- Sn2IrRhCa in P4/nmm: r2SCAN meta-GGA plasma frequency ω_p 3.48 eV, square root of the mean-square Fermi velocity 4.86 ×10⁵ m/s, ρ_0λ product 21.2 ×10⁻¹⁶ Ω m², lowest plasma frequency ω_p 2.19 eV, maximum Drude plasma frequency 3.98 eV, electrical resistivity times electron mean free path (ρ·λ) for transport along the best axis 16.3 ×10⁻¹⁶ Ω m²
- Rh5VZr6 in Immm: r2SCAN meta-GGA plasma frequency ω_p 3.19 eV, square root of the mean-square Fermi velocity 2.92 ×10⁵ m/s, ρ_0λ product 15.6 ×10⁻¹⁶ Ω m², lowest plasma frequency ω_p 2.87 eV, maximum Drude plasma frequency 3.55 eV, electrical resistivity times electron mean free path (ρ·λ) for transport along the best axis 12.6 ×10⁻¹⁶ Ω m²
- CdI2-type iridium ditelluride: r2SCAN+rVV10 plasma frequency ω_p 5.02 eV, square root of the mean-square Fermi velocity 6.44 ×10⁵ m/s, ρ_0λ product 13.4 ×10⁻¹⁶ Ω m², lowest plasma frequency ω_p 3.97 eV, maximum Drude plasma frequency 5.47 eV, electrical resistivity times electron mean free path (ρ·λ) for transport along the best axis 11.3 ×10⁻¹⁶ Ω m² [observed: plasma energy 4.84 eV (single crystal, in the basal plane, 300 K, reflectance)]
- BiCsN in C2/m: r2SCAN+rVV10 plasma frequency ω_p 1.21 eV, square root of the mean-square Fermi velocity 2.32 ×10⁵ m/s, ρ_0λ product 91.7 ×10⁻¹⁶ Ω m², lowest plasma frequency ω_p 0.97 eV, maximum Drude plasma frequency 1.34 eV, electrical resistivity times electron mean free path (ρ·λ) for transport along the best axis 67.7 ×10⁻¹⁶ Ω m²
- ordered Ag2In2.5Ga0.5 in C2/m: r2SCAN meta-GGA plasma frequency ω_p 6.50 eV, square root of the mean-square Fermi velocity 10.1 ×10⁵ m/s, ρ_0λ product 12.4 ×10⁻¹⁶ Ω m², lowest plasma frequency ω_p 6.17 eV, maximum Drude plasma frequency 6.90 eV, electrical resistivity times electron mean free path (ρ·λ) for transport along the best axis 11.2 ×10⁻¹⁶ Ω m²
- Ga2RhFe in P4/mmm: r2SCAN meta-GGA plasma frequency ω_p 3.03 eV, square root of the mean-square Fermi velocity 5.18 ×10⁵ m/s, ρ_0λ product 28.6 ×10⁻¹⁶ Ω m², lowest plasma frequency ω_p 2.86 eV, maximum Drude plasma frequency 3.35 eV, electrical resistivity times electron mean free path (ρ·λ) for transport along the best axis 25.0 ×10⁻¹⁶ Ω m²
- RhHfGe in Pnma: r2SCAN meta-GGA plasma frequency ω_p 3.03 eV, square root of the mean-square Fermi velocity 3.03 ×10⁵ m/s, ρ_0λ product 16.8 ×10⁻¹⁶ Ω m², lowest plasma frequency ω_p 2.66 eV, maximum Drude plasma frequency 3.36 eV, electrical resistivity times electron mean free path (ρ·λ) for transport along the best axis 14.1 ×10⁻¹⁶ Ω m²
- In4Ni15Si in P4/mmm: r2SCAN meta-GGA plasma frequency ω_p 3.34 eV, square root of the mean-square Fermi velocity 2.67 ×10⁵ m/s, ρ_0λ product 15.0 ×10⁻¹⁶ Ω m², lowest plasma frequency ω_p 2.91 eV, maximum Drude plasma frequency 3.54 eV, electrical resistivity times electron mean free path (ρ·λ) for transport along the best axis 13.5 ×10⁻¹⁶ Ω m²